Crystal  Symmetry  Case  Theory  Computed smallest direct gap [eV]  experiment
Ag3GeF7  R3m, No. 160  +1.5% uniaxial strain along [11-20]  GW (G0W0 from HSE06)  4.003  -
MgCd2Zn3Te6  Cm, No. 8  -0.75% biaxial strain in the (010) plane  GW (G0W0 from r2SCAN)  2.086  -
Cu2ZnSnS4  Pmn21  -  CAM-B3LYP  4.181  -
mercuric bromide  Cmc2_1, No. 36  -  GW (G0W0 from PBE)  3.846  band gap = 3.3 eV